{"formula": "La2Ir3CuTl4", "sg": "#115", "xc": "optPBE-vdW", "electronic density of states near the Fermi level (within about 0.2 eV) [states/eV per atom]": 0.429}
{"formula": "MnAg3", "sg": "#221", "case": "same cell size and shape as MnPt3", "xc": "WC", "electronic density of states near the Fermi level (within about 0.2 eV) [states/eV per atom]": 0.740, "average electron speed at the Fermi level [10⁵ m/s]": 3.716, "spin polarisation near the Fermi level [%]": -60.52, "largest atomic spin magnetic moment [μ_B]": 3.775}
{"formula": "Pb4CdS2Se3", "sg": "#160", "case": "under 4 GPa pressure", "xc": "r2SCANh", "calculated band gap [eV]": 0.8}
{"formula": "Cr2TaWN4", "sg": "#156", "xc": "PET-OMat-S (machine-learned potential)", "volume per atom [A^3/atom]": 12}
{"formula": "ordered PbHf0.5Ti0.5O3", "sg": "#123", "case": "33% unlike-species pairs, P4/mmm ordering", "xc": "HSE06+BSE", "n at 589 nm including e–h interaction": 2.659}
{"formula": "Zn2Sc2S2Se3", "sg": "P-3m1", "xc": "rev-vdW-DF2", "effective mass of electrons [m₀]": 0.45}
{"formula": "Au2Pb3", "sg": "#194", "xc": "HISS", "calculated band gap [eV]": 0.0}
{"formula": "Au3InSn2", "sg": "P4mm", "xc": "rev-vdW-DF2", "electronic density of states near the Fermi level (within about 0.2 eV) [states/eV per atom]": 0.427}
{"formula": "InGa4Al2Sb7", "sg": "#160", "case": "-4.5% biaxial strain parallel to (0001)", "xc": "PET-OMAD-S (machine-learned potential)", "elastic strain energy [meV per atom]": 40.28, "mean in-plane stress (negative in compression) [GPa]": -5.107}
{"formula": "Na2ScRuO6", "sg": "#225", "xc": "MS0", "electronic density of states near the Fermi level (within about 0.2 eV) [states/eV per atom]": 0.340}
{"formula": "SnCdZn2O4", "sg": "#156", "xc": "r2SCAN+rVV10", "electronic density of states near the Fermi level (within about 0.2 eV) [states/eV per atom]": 0.066}
{"formula": "Cr3Te4", "sg": "R-3", "xc": "PET-OMat-S (machine-learned potential)", "bulk modulus B [GPa]": 40, "experiment": "Cr3Te4 (C2/m): bulk modulus 43 GPa (powder, synchrotron XRD in diamond anvil cell to 30 GPa)"}
{"formula": "C4H5N3O5", "sg": "#2", "case": "-3.6% biaxial (001) strain at constant perpendicular cell length", "xc": "rVV10", "remark": "doubtful", "directionally averaged hole effective mass (harmonic mean) [m₀]": 3.735}
{"formula": "IrSn", "sg": "#63", "xc": "SCAN", "remark": "doubtful: it includes the strain energy of another functional's geometry", "total energy with respect to the Cmcm structure [meV per atom]": 0.51}
{"formula": "Zr2CuAs2", "sg": "#194", "xc": "PET-OMat-S (machine-learned potential)", "volume per atom [A^3/atom]": 18}
{"formula": "MgSnSe2", "sg": "#123", "case": "same cell size and shape as MgPbSe2", "xc": "PBEsol", "electronic density of states near the Fermi level (within about 0.2 eV) [states/eV per atom]": 0.092}
{"formula": "Cr2Ta2C3", "sg": "#12", "xc": "MACE-MPA-0 (machine-learned potential)", "bulk modulus B [GPa]": 256}
{"formula": "Y2PtPd3", "sg": "#166", "xc": "MACE-MPA-0 (machine-learned potential)", "C44 [GPa]": 44.59, "polycrystalline Poisson's ratio ν (Hill average)": 0.333, "longitudinal wave velocity of the polycrystalline aggregate [km s⁻¹]": 4.377, "isotropic aggregate V_S [km s⁻¹]": 2.188, "Debye temperature Θ_D from the average sound velocity [K]": 272.8}
{"formula": "L12 FePd3", "sg": "Pm-3m", "xc": "PBEsol+DMFT", "largest long-lived d-shell local moment in the paramagnetic state [μ_B]": 3.017, "max. d-shell μ_inst [μ_B]": 3.121}
{"formula": "La2Se2HF", "sg": "#187", "xc": "BLYP", "minimum optical phonon frequency ω_min at the Γ point (imaginary modes negative) [1/cm]": 74.06}
{"formula": "Li4MgP2", "sg": "#166", "xc": "PBEsol", "formation energy per atom [eV/atom]": -0.6}
{"formula": "FePt2Pd6", "sg": "C2/m", "case": "+4.5% shear strain between [001] and [010]", "xc": "r2SCAN", "magnetic moment [Bohr magnetons per atom]": 0.6}
{"formula": "Ti3MoSi4", "sg": "#47", "xc": "PET-MAD-S 1.6 (machine-learned potential)", "formation energy per atom [eV/atom]": -0.4}
{"formula": "wurtzite-stannite Cu2HgGeS4", "case": "under 8 GPa pressure", "xc": "HSE06", "volume per atom [A^3/atom]": 18, "experiment": "Cu2HgGeS4 (I-42m) at ambient pressure: volume 19.84 Å³/atom (diffraction)"}
{"formula": "YTiCl6", "sg": "#225", "xc": "LDA", "formation energy per atom [eV/atom]": -2.1}
{"formula": "CdS2O7", "sg": "#2", "xc": "PET-OMat-S (machine-learned potential)", "volume per atom [A^3/atom]": 16}
{"formula": "rock-salt KS", "xc": "rSCAN", "electronic density of states near the Fermi level (within about 0.2 eV) [states/eV per atom]": 3.619, "average electron speed at the Fermi level [10⁵ m/s]": 1.107}
{"formula": "K2O", "sg": "#62", "xc": "MACE-MPA-0 (machine-learned potential)", "minimum optical phonon frequency ω_min at the Γ point (imaginary modes negative) [1/cm]": 53.33}
{"formula": "PbMn2F6", "sg": "#162", "case": "spin polarization neglected", "xc": "r2SCAN", "a-axis length [angstrom]": 4.962, "calculated density [g cm⁻³]": 5.826, "average nearest-neighbor distance [angstrom]": 2.042}
{"formula": "Fe8Si", "sg": "#139", "case": "moments aligned ferromagnetically", "xc": "r2SCAN", "remark": "doubtful: it relaxed to a cell whose proportions differ from the given one's by over 8%", "formation energy per atom [eV/atom]": 0.0}
{"formula": "TaNi", "sg": "#62", "xc": "PBEsol", "remark": "without LO-TO splitting", "top zone-centre optical mode [1/cm]": 277}
{"formula": "ordered Cs2Tl2Te2Se0.5S0.5", "sg": "#2", "case": "-2.25% biaxial (001) strain at constant perpendicular cell length", "xc": "GAM", "elastic strain energy [meV per atom]": 4.770, "mean in-plane stress (negative in compression) [GPa]": -0.693}